DFT results

hybrid DFT (HSE06) predicts that SrFeBi2O6 [R3] (+1% uniaxial strain along [0001]) has a net moment of 0.40 μB/atom.

DFT (r2SCAN) predicts that monoclinic Cd3Se2S [Pm] has a density of 5.263 g/cm³, a mean distance to the nearest neighbour of 2.594 Å, a lattice constant a of 7.416 Å, a lattice constant b of 4.282 Å, a lattice constant c of 10.76 Å and a β of the conventional cell of 103.3 °.

r²SCAN+D3(BJ) predicts that Rb5CuAs2 [R-3m] has a calculated band gap of 0.86 eV.

DFT (PBEsol) predicts that trigonal V3Fe2Pt [P3m1] has a density of states within about 0.2 eV of the Fermi level of 1.330 states/eV per atom, a spin polarisation near the Fermi level of -2.13 % and a largest spin moment on one atom of 1.262 μB.

DFT (PBEsol) predicts that orthorhombic Sb2GaP3 [Immm] has a volume of 19.8 Å³/atom.

SCAN+rVV10 gives tetragonal CuH4WNTe4 [I-4] a calculated band gap of 0.77 eV.

PBEsol+DMFT predicts that CoPt2Cu2 [P-3m1] has a largest lasting moment of a d shell in the paramagnet of 1.612 μB, a largest instantaneous moment of a d shell of 1.877 μB and a mass enhancement of the quasiparticles of 4.396.

rSCAN predicts that monoclinic bismuth monophosphide [C2/m] (at 0.5 GPa) has a density of states within about 0.2 eV of the Fermi level of 0.231 states/eV per atom.

DFT (r2SCAN) gives Rh2In3 [P-3m1] a density of states within about 0.2 eV of the Fermi level of 0.616 states/eV per atom.

DFT-LDA predicts that rock-salt hafnium(III) nitride [Fm-3m] has a density of states within about 0.2 eV of the Fermi level of 0.302 states/eV per atom and a mean Fermi velocity of 10.95 10⁵ m/s.

DFT (PBEsol) gives cubic CdCr2Te4 [Fd-3m] an energy of formation of -0.19 eV/atom.

hybrid DFT (HSE06) predicts that monoclinic Ag2In5 [C2/m] has a density of states within about 0.2 eV of the Fermi level of 0.351 states/eV per atom.

rev-vdW-DF2 gives monoclinic ZrTaSnS6 [Cm] (ε_biax = -1% in the (001) plane) a volume of 21.5 Å³/atom.

DFT (r2SCAN) gives tetragonal HfVSb [I4/mmm] a calculated band gap of 0.00 eV.

HSE06+D3 predicts that C10H8I2N2Pt [C2/c] (at 2 GPa) has a lattice constant a of 16.79 Å, a lattice constant b of 9.582 Å, a lattice constant c of 7.131 Å, a density of 3.730 g/cm³, a mean distance to the nearest neighbour of 1.298 Å and a shortest distance from C to its first shell of neighbours of 1.080 Å.

r²SCAN+SOC gives hexagonal TiPdGe [P-62m] (+1.6% [0001] uniaxial strain) a volume of 15.6 Å³/atom. Experiment gives unstrained TiPdGe (P-62m) a volume of 15.52 Å³/atom (293 K, diffraction).